- NdGa3(BO3)4 (R3): r2SCAN+rVV10 volume 10 Å³ per atom [experimental value: NdGa3(BO3)4 (R32): volume 9.77 Å³/atom (diffraction)]
- Sc3GeS2 (Immm): r²SCAN volume 19 Å³ per atom
- triclinic Ni<sub>4</sub>GeB (P-1, No. 2), non-spin-polarized: r²SCAN volume 10 Å³ per atom
- FeB-type hafnium monosilicide: r²SCAN volume 17 Å³ per atom [experimental value: volume 16.97 Å³/atom (diffraction)]